Crystal; Symmetry; System; Method; Remark; Result; experiment
ZrIrPdAl; F-43m, cubic; -; DFT-r2SCAN; -; D(E) averaged from about 0.4 eV below to about 0.4 eV above EF 0.542 states/eV per atom; -
AlB2; P6/mmm; Sn substituting for Al, 1 in 8; HSEsol; -; D(E) averaged from about 0.4 eV below to about 0.4 eV above EF 0.123 states/eV per atom; -
CdHfF6; Fm-3m, cubic; (001) facet, film 4.2 angstroms in thickness; DFT-HSE06; -; electron affinity (EA) 4.27 eV; -
V5W11; P4/mmm, tetragonal; neutral W(V) (site 2 of 3), 32-atom simulation cell, W-rich chemical potentials; DFT-PBEsol; -; formation energy -0.16 eV; -
SrCO3; Ama2, orthorhombic; -; DFT (LDA); doubtful; hole effective mass (harmonic mean over directions) 3.572 m0; -
AgCrTe2; R-3m; (11-20) surface, 7.9 Å film; r²SCAN+rVV10; doubtful: the gap is so narrow that the bands may be crossed or inverted; calculated band gap Eg 0.07 eV; -
ordered FeAsSb0.75P0.25; Cm, monoclinic; -; PET-OMat-S (machine-learned potential); -; heat of formation -0.13 eV atom⁻¹; -
BeSiSb2; I-42d, tetragonal; (110) facet, film 12.3 angstroms in thickness; DFT-HSE06; doubtful: it includes the strain energy of another functional's geometry; E_surf 0.83 J m⁻²; -
Ba2AlNbO6; P4/mmm; neutral O vacancy (next to 2 Al), 40-atom cell, from the pure elements; DFT-r2SCAN; -; formation energy 4.67 eV; -
MnFe2PtNi12; I4/mmm, tetragonal; neutral N(i), 32-site supercell, all Δμ = 0 relative to the elemental phases; MACE-MPA-0 (machine-learned potential); -; formation energy 0.49 eV; -
ScZr2Zn3; P4/mmm, tetragonal; -; vdW-DF; -; calculated band gap Eg 0.00 eV; -
CuGe2P3; Imm2, orthorhombic; (100) facet, film 7.6 angstroms in thickness; DFT-r2SCAN; -; electron affinity (EA) 5.11 eV; -
Hf2Au3; P4/nmm; (100) surface, 8.8 Å film; DFT-PBEsol; -; work function Φ 4.08 eV; -
MgFeRhPt; F-43m, cubic; neutral V(Mg), 32-site supercell, all Δμ = 0 relative to the elemental phases; MACE-MPA-0 (machine-learned potential); -; formation energy 2.18 eV; -
Cr2AlC; R3m; (11-20) surface, 5.6 Å film; DFT-PBEsol; -; net magnetization 0.49 μB/atom; -
CsO3Br; R3m, rhombohedral; (11-20) facet, film 12.9 angstroms in thickness; DFT-HSE06; -; electron affinity (EA) 1.29 eV; -
Mn3Zn2Ga2; C2/m, monoclinic; (100) facet, film 4.5 angstroms in thickness; DFT-PBEsol; -; net magnetization 1.14 μB/atom; -
InGaSb2; Pmc21; (110) surface, 7.7 Å film; GW (G₀W₀@PBEsol); -; calculated band gap Eg 1.28 eV; bulk Ga0.5In0.5Sb (alloy, F-43m): band gap = 0.43 eV
ZnCdHg4S2Se4; Cm, monoclinic; -; Stillinger-Weber (force field); -; "Hill-averaged shear modulus GH 24.30 GPa; VRH Young's modulus 64.18 GPa; highest Γ-point phonon frequency of the simulation cell 412.6 1/cm; enthalpy of mixing ΔH_mix from the Cmc21 end members CdHg2SSe2 and ZnHg2SSe2 2.397 meV atom⁻¹; Hill-averaged Poisson ratio 0.320; isotropic aggregate VP 3.568 km s⁻¹"; -
PtV2Te6; -; neutral Va(Te) (next to 1 Pt and 2 V) in a sheet, cell size N_atoms = 27; DFT-r2SCAN; -; "z_max − z_min of the atomic positions 3.773 Å; average outward displacement of the defect's nearest neighbors 0.165 Å; largest host-atom relaxation distance 0.259 Å"; -
In2Ga2SSe3; Pm; -; r²SCAN+D3(BJ); -; "a-axis lattice constant 6.668 Å; b-axis length 3.839 Å; c-axis length 16.37 Å"; -
Ba2ScRuO6; Fm-3m, cubic; -; DFT-PBEsol; "not the ground state; doubtful: the moment doesn't fit the electron count, so bands are partly filled on this k-mesh"; "D(E) averaged from about 0.4 eV below to about 0.4 eV above EF 0.289 states/eV per atom; spin polarisation near the Fermi level 36.50 %; largest atomic spin magnetic moment 1.471 μ_B"; ordered moment = 2.04 μB (for Ru, 3 K, neutron powder diffraction)
ThNiAl; P-62m, hexagonal; -; DFT-PBEsol; -; D(E) averaged from about 0.2 eV below to about 0.2 eV above EF 0.467 states/eV per atom; -
Hf3PtS4Se4; Cm; neutral Se vacancy (site 3 of 4), 24-atom cell, from the pure elements; HSE06+D3(BJ); doubtful: it includes the strain energy of another functional's geometry; formation energy 2.27 eV; -